Calculated properties

HSE06 predicts that trigonal Ca₂AsH in P3̄m1 has a theoretical band gap of 1.15 eV.

PBEsol predicts that tetragonal Mg₂Cd₃Te₅ in I4̄m2 has a theoretical band gap of 1.25 eV. Measurements on Cd0.6Mg0.4Te (alloy, F-43m) find a band gap of 2.35 eV (film, 5 K).

PBEsol predicts that rhombohedral AuCu₃ in R3̄m has a theoretical band gap of 0.00 eV. Experiment gives AuCu3 (Fm-3m) a band gap of 0 eV (a metal, no gap).

HSE06 gives monoclinic ScGa₂Zr₃N₆ in C2/m a theoretical band gap of 0.00 eV.